DFT results

tetragonal BrCl5Cs2Sn in #107; DFT-PBEsol; relative permittivity εr (electronic contribution, averaged over directions) 3.073; n∞ (orientational average) 1.753
hcp Fe in P63/mmc, (0001) surface, 5.8 Å film; rSCAN (remark: doubtful); D(E) averaged from about 0.2 eV below to about 0.2 eV above EF 1.215 states/eV per atom
β-Si3N4 in P63/m, (0001) surface, 5.8 Å film; DFT (r2SCAN) (remark: doubtful: it includes the strain energy of another functional's geometry); surface energy per unit area 2.92 J/m^2; vs measured: Si3N4 (phase not stated): mean surface energy 1.8 J/m² (powder, clean, not oxidised)
rhombohedral C2TiW (11-20) surface in #166, 7.6 Å film; DFT (r2SCAN) (remark: doubtful: it includes the strain energy of another functional's geometry); surface energy per unit area 3.29 J/m^2
Li5Bi in R32; DFT-PBE; formation enthalpy -0.28 eV per atom
hexagonal CNNb2 in #187, Cl_C defect, 1 in 12; DFT-PBE (remark: doubtful: it includes the strain energy of another functional's geometry); substitution energy E_sub 0.56 eV
monoclinic GeN2OSi in #4, S_N defect (next to 1 Ge and 2 Si), 8.33% S; DFT-PBE; cell spin magnetic moment 1 μ_B; max. atomic spin moment ms 0.678 μ_B
hexagonal B2Nb (11-20) surface, 7.7 Å film; DFT (LDA) (remark: doubtful); D(E) averaged from about 0.2 eV below to about 0.2 eV above EF 0.252 states/eV per atom
monoclinic PtSe4Sn in #12; rev-vdW-DF2; unit-cell parameter a 23.02 Å; lattice parameter b 3.834 Å; unit cell dimension c 6.619 Å; crystal density 7.458 g/cm^3; average distance from each atom to its closest neighbor 2.575 Å; angle between the a and c axes of the conventional cell 106.3 deg
monoclinic O3SSr (0 1 0) surface in #11, 10.5 Å film; HSE06@PBE; calculated band gap 5.45 eV
cubic Cl2Sr, H_i^{×} defect, 24-atom cell; hybrid DFT (HSE06); calculated largest gap near EF 5.025 eV; calculated gap between the highest occupied and lowest unoccupied levels 5.025 eV; cell spin magnetic moment 1 μ_B; max. atomic spin moment ms 0.845 μ_B; vs measured: undoped Cl2Sr (Fm-3m): band gap 7.5 eV (Cl K and L2)
monoclinic Ge2N4Si in #11; DFT-PBEsol; cell volume per atom 11.7 A^3/atom
NaLiSc2Te4 in P4/mmm, neutral Te vacancy (next to 2 Li and 4 Sc), 32-atom cell; DFT-PBE; D(E) averaged from about 0.4 eV below to about 0.4 eV above EF 0.218 states/eV per atom
tetragonal C2TaV in #123; DFT (r2SCAN); bulk elastic modulus 323 GPa
cubic AgAl3 in #221; EAM (force field); cell volume per atom 16.7 A^3/atom
cubic CdO in #225; hybrid DFT (HSE06) (remark: doubtful: the step to a band edge, which was taken from another method's bands, may not hold here); calculated band gap 0.78 eV; vs measured: band gap 0.8 eV (rock-salt, 298 K, indirect)